## Mg2FeZn2O5 [No. 12]
PBE+U results
largest on-site spin moment: 3.720 μB

## K3Eu2AuAs2 [No. 194]
PBE+U results
largest on-site spin moment: 6.830 μB

## CuAlCr4S8 [No. 216]
DFT-PBEsol results
largest on-site spin moment: 3.041 μB
measured: ordered moment = 2.2 μB (for Cr, 2 K, powder neutron diffraction)

## crocoite (PbCrO4)
PBE+U results
largest on-site spin moment: 0.000 μB

## AgFeGe2O6 [No. 21]
DFT (r2SCAN) results
largest on-site spin moment: 4.040 μB

## Eu2NbC2 [No. 136]
PBE+U results
largest on-site spin moment: 6.780 μB

## NaAgCuF4 [No. 7], +4.5% shear strain between [010] and [001]
PBEsol+U results
largest on-site spin moment: 0.747 μB

## NiWO4 [No. 13], +2.4% uniaxial strain along [100]
BLYP results
largest on-site spin moment: 1.559 μB
measured: NiWO4 (P2/c): ordered moment = 2.25 μB (for Ni, by neutron diffraction, on a single crystal)

## VCuCl2F [No. 12]
BLYP results
largest on-site spin moment: 2.694 μB

## rhodochrosite (MnCO3) [No. 167]
PBE+U results
largest on-site spin moment: 4.695 μB
measured: ordered moment = 5 μB (calcite, for Mn)

## ferberite (FeWO4) [P2/c], spins alternating (001) planes
DFT-PBEsol results
largest on-site spin moment: 3.322 μB
measured: FeWO4 (P2/c): ordered moment = 4.75 μB (for Fe, at 30 K, by neutron diffraction, on a powder)

## MnTe [P63/mmc]
DFT-PBEsol results
remark: not the ground state
largest on-site spin moment: 3.490 μB
measured: ordered moment = 4.62 μB (for Mn, at 2 K, by neutron diffraction, on a single crystal)

## MnPS3, sheet
optB86b-vdW results
remark: not the ground state
largest on-site spin moment: 4.018 μB

## K3CoF6 [Fm-3m], +4.5% biaxial strain in the (001) plane
DFT-PBE results
largest on-site spin moment: 3.116 μB

## Mn2NiF6 [No. 136]
DFT (r2SCAN) results
largest on-site spin moment: 4.610 μB

## K3MgFe2F9 [Cmmm]
DFT (r2SCAN) results
largest on-site spin moment: 3.710 μB